rhombohedral CsRb$_3$NaH$_5$ (R3m, no. 160) by r2SCAN+rVV10 => calculated electronic band gap 2.84 eV
rhombohedral Th$_2$PbSb (R$\bar{3}$m, no. 166) by r2SCAN+rVV10 => calculated electronic band gap 0.00 eV
rhombohedral InSnF$_3$ (R3m, no. 160) by r2SCAN => calculated electronic band gap 1.56 eV
NaInSi$_2$O$_6$ pyroxene by HSE06 => calculated electronic band gap 5.66 eV
tetragonal SrCu$_2$O$_2$ (I4$_1$/amd, no. 141) by HSE06 => calculated electronic band gap 3.19 eV [experimental value: band gap 3.34 eV (polycrystal, spectroscopic ellipsometry)]
tetragonal Zr$_2$SiSb$_3$ (P$\bar{4}$m2, no. 115) by r2SCAN+rVV10 => calculated electronic band gap 0.00 eV
In2SCl3 (R-3m) by HSE06 => calculated electronic band gap 1.14 eV
tetragonal CaTiN$_2$ (P4/nmm, no. 129) by HSE06 => calculated electronic band gap 1.94 eV
rhombohedral BiCuTe$_3$ (R3m, no. 160) by PBE => calculated electronic band gap 0.00 eV
monoclinic Ag$_2$Al$_2$Te$_3$S (C2, no. 5) by HSE06 => calculated electronic band gap 2.16 eV
orthorhombic TlSrPOS$_3$ (Pnma, no. 62) by r2SCAN => calculated electronic band gap 3.02 eV
AgTe3I (Pmna) by HSE06 => calculated electronic band gap 1.55 eV
tetragonal ScPdAl$_5$ (P4/mmm, no. 123) by PBEsol => calculated electronic band gap 0.00 eV
InGa2Se3 (C2/m) by HSE06 => calculated electronic band gap 1.44 eV
orthorhombic LiSrAs (Pnma, no. 62) by GW (G0W0@r2SCAN) => calculated electronic band gap 2.15 eV
orthorhombic Ge$_3$SiAs$_4$Se$_4$ (Pnn2, no. 34) by HSE06 => calculated electronic band gap 2.35 eV
CsIBr2 (Pbam) by r2SCAN+rVV10 => calculated electronic band gap 1.95 eV
hexagonal K$_2$AgBi (P6$_3$/mmc, no. 194) by r2SCAN+rVV10 => calculated electronic band gap 0.00 eV
trigonal Cs$_3$Sb$_2$I$_6$Cl$_3$ (P3m1, no. 156) by HSE06 => calculated electronic band gap 2.27 eV
tetragonal Cs$_2$RbHgH$_4$F (I4/mcm, no. 140) by DD-RSH-CAM with spin-orbit coupling => calculated electronic band gap 5.90 eV
monoclinic BiBr (bismuth monobromide) (C2/m, no. 12) by HSE06 => calculated electronic band gap 0.87 eV
weberite-type Y$_3$TaO$_7$ (C222$_1$, no. 20) by HSE06 => calculated electronic band gap 5.18 eV
orthorhombic Ba$_3$SrB$_8$S$_{16}$ (P222, no. 16) by r2SCAN => calculated electronic band gap 2.63 eV
Hg2Si2O5 (P1) by HSE06 => calculated electronic band gap 4.53 eV
trigonal MgGa$_3$N$_3$ (P3m1, no. 156) by HSE06 => calculated electronic band gap 2.74 eV
orthorhombic LiBiO$_2$ (Ibam, no. 72) by r2SCAN => calculated electronic band gap 2.68 eV
Ta3W2NiSi3 (Amm2) by PBE => calculated electronic band gap 0.00 eV
rhombohedral KNaAl$_2$H$_8$ (R$\bar{3}$m, no. 166) by HSE06 => calculated electronic band gap 5.90 eV
triclinic ordered In$_{0.5}$Ga$_{1.5}$Se$_3$ (P1, no. 1) by r2SCAN => calculated electronic band gap 1.30 eV
monoclinic Rb$_2$Te$_9$ (C2, no. 5) by HSE06 => calculated electronic band gap 0.70 eV
monoclinic BiInS$_2$Cl$_2$ (P2$_1$/m, no. 11) by HSE06 => calculated electronic band gap 2.72 eV
Li3Cu2Be (P4/mmm) by r2SCAN => calculated electronic band gap 0.00 eV